First-principles data

We ran r2SCAN meta-GGA on a (100)-oriented slab of YMnAl (about 10 Å thick (on the ordered crystal's own axes), with As for the outermost Al) and found that its calculated electronic band gap is 0.00 eV.
We ran PBE+D3(BJ) on monoclinic Nb3MoS8 in #8 and found that its V/N is 18.1 Å^3/atom.
When trigonal Ge2SbGaTe4Se in #156 is calculated with rVV10, the formation enthalpy is -0.14 eV per atom.
We ran HSE06 hybrid DFT on an isolated sheet of hexagonal BN in #187 (2 layers) and found that its calculated electronic band gap is 5.71 eV. Experimentally, BN (P-6m2) has an optical gap of 5.83 eV (film, 1 layer, UV-vis absorption).
We ran HSE06 hybrid DFT on hexagonal Ge3Si3N8 in #174 and found that its calculated widest DOS gap near the Fermi level E_F is 5.020 eV and its calculated gap between the highest occupied and lowest unoccupied levels is 5.020 eV.
We ran DFT (PBE) on a neutral Ge vacancy (V(Ge)) (next to 4 Sn) in monoclinic SnGe in #11 (24-atom cell) and found that its DOS within ~0.4 eV of E_F is 0.260 states/eV per atom.
We ran r2SCAN meta-GGA on Ga substituting for Si (site 2 of 2) in kyanite (Al2SiO5) in P-1 (1 in 4) and found that its substitutional energy is 5.61 eV.
When Sn on the Sb site (Sn(Sb)) in rhombohedral In2PSb in #160 (1 in 7) is calculated with DFT (PBE) (remark: doubtful: it includes the strain energy of another functional's geometry), the substitutional energy is 0.71 eV.
When Hf on the Nb site (Hf(Nb)) in tetragonal NbW2CrP2 in #99 (1 in 4) is calculated with DFT-LDA, the DOS within ~0.4 eV of E_F is 0.561 states/eV per atom.
We ran DFT (PBE) on a (100)-oriented surface of ε-Ti2N in #136 (12.4 Å film) and found that its mean NN distance is 2.058 Å, its separation of the film's two opposite outermost atomic planes is 11.38 Å and its shortest interatomic distance is 1.978 Å.
When a (110)-oriented surface of cubic SiSn in #216 (8.5 Å film, hydrogen-capped) is calculated with LAK (remark: doubtful: it includes the strain energy of another functional's geometry), the surface energy γ relative to the bulk crystal and gas-phase H2 is 0.219 J/m².
When a (11-20)-oriented surface of trigonal WAlN2 in #156 (7.4 Å film) is calculated with AM05, the vacuum work function is 3.48 eV.
When a (001)-oriented surface of fcc Al (6.0 Å film) is calculated with DFT-LDA (remark: doubtful), the DOS within ~0.2 eV of E_F is 0.372 states/eV per atom.
We ran DFT (PBEsol) on In3GaAlP2As3 in Cm and found that its formation enthalpy is -0.27 eV per atom.
When a (11-20)-oriented surface of trigonal LaYO3 in #156 (3.8 Å film) is calculated with SevenNet-0 (machine-learned potential), the E_surf is 0.87 J/m².
When VNbO4 in F222 is calculated with DFT (PBEsol), the V/N is 11.9 Å^3/atom.